First-principles data

SnBr₂ (#62)
functional: HSE
theoretical min. direct gap: 3.17 eV
experiment: band gap = 3.4 eV

Pt₄Sn (#65)
functional: GGA-PBE
magnetic moment per atom: 0.00 μ_B/atom

Na₂Li₂Si₃O₈ (#82)
functional: r²SCAN
density: 2.61 g/cc
ΔE vs. competing phases: 101 meV/atom
atomization energy per atom: 5.43 eV atom⁻¹

TlTiF₆ (#148)
functional: r²SCAN
magnetic moment per atom: 0.00 μ_B/atom

MgTi₂H₆ (#71)
functional: r²SCAN
magnetic moment per atom: 0.00 μ_B/atom

MgCrV₂O₆ (#146)
functional: r²SCAN
theoretical Eg: 0.51 eV

La₂Fe₁₇ (#166)
functional: r²SCAN
volume: 14.4 A^3/atom

MnSeO₃ (#62)
functional: r²SCAN
largest atomic magnetic moment: 4.21 Bohr magnetons
spontaneous magnetization: 0.00 T
energy gain of the FM state over the most stable alternative spin configuration: -25.5 meV per magnetic atom
experiment: ordered moment = 4.64 μB (for Mn, 2.6 K, neutron powder diffraction)

GeH₄ (#146)
functional: r2SCAN+rVV10
volume: 9.3 A^3/atom

MgCuGa (#74)
functional: r²SCAN
bulk modulus K: 89 GPa

GdTiVB₆ (#51)
functional: GGA-PBE
density: 6.16 g/cc
ΔE vs. competing phases: 10 meV/atom
atomization energy per atom: 6.56 eV atom⁻¹
DOS at the Fermi level: 0.17 per eV per atom

alpha-Fe₂O₃ (#167)
functional: PBE0
volume: 10.0 A^3/atom
experiment: volume = 10.09 Å³/atom (diffraction)

CaF2-type PtIn₂
functional: GGA-PBE
density: 10.38 g/cc
ΔE vs. competing phases: -36 meV/atom
atomization energy per atom: 3.86 eV atom⁻¹
DOS at the Fermi level: 0.41 per eV per atom
experiment: density = 10.94 g/cm³ (damiaoite)

LiHF₂ (#154)
functional: HSE
volume: 11.5 A^3/atom

NiScF₆ (#148), element: Li
functional: r2SCAN+U
mean binding energy of lithium atoms occupying interstitial voids: 5.91 eV atom⁻¹
average open-circuit voltage (OCV) for Li insertion: 5.91 V
volume increase of the Li-filled structure relative to the unfilled host: 2.4 %
inserted Li per f.u.: 1
energy of the Li-filled structure relative to competing phases: 32 meV/atom

BaGaF₅ (#19)
functional: DD-r2SCANH with spin-orbit coupling
difference between the lowest direct and fundamental band gaps (E_dir − Eg) in DD-r2SCANH: 0.00 eV